Computed values

formula	symmetry	method	result	observed
niobium disilicide (NbSi2)	Cmcm	PBEsol	compression modulus 167 GPa	NbSi2 (P6222): bulk modulus 191.5 GPa (single crystal, resonant ultrasound spectroscopy)
Zr2TiAg3	P4/mmm	PBEsol	V/N 18 Å³/atom	-